C6H14N2O2Si (P-1): theory against experiment

### Volume
| source | value | notes |
|---|---|---|
| r2SCAN+rVV10 | 9.27 Å³/atom | calculated |
| lab | 10.12 Å³/atom | 194 K, diffraction |